hybrid DFT (HSE06) run on Cu₃Y₃SeS₅ (P31m) finished: formation energy = -1.59 eV per atom
PET-OMat-S (machine-learned potential) run on Hf3Zr3GeSi2 (P-62m), +1% biaxial strain in the (11-20) plane finished: atomic volume = 19.8 Å^3/atom
r2SCAN+D3(BJ) run on C₃H₅N₉ (P1̄) finished: electron effective mass = 2.34 m0
hybrid DFT (HSE06) run on Cu₂MgCaAs₂ (P3̄m1) finished: calculated band gap = 0.43 eV
PET-OMat-S (machine-learned potential) run on CdMg5Se6 (P3m1) finished: B0 = 45 GPa
SCAN run on purple plague (Al₂Au) (Fm3̄m), under biaxial strain of +2% in the (111) plane finished: atomic volume = 18.1 Å^3/atom [observed: unstrained Al2Au (Fm-3m): volume = 18.00 Å³/atom (diffraction)]
DFT (r2SCAN) run on Ge₂Si₃C₂ (R3m), pressurized to 3 GPa finished: DOS within ~0.4 eV of EF = 0.133 states/eV per atom
PBEsol+D3(BJ) run on Ir₃Nb (Pm3̄m) finished: formation energy = -0.63 eV per atom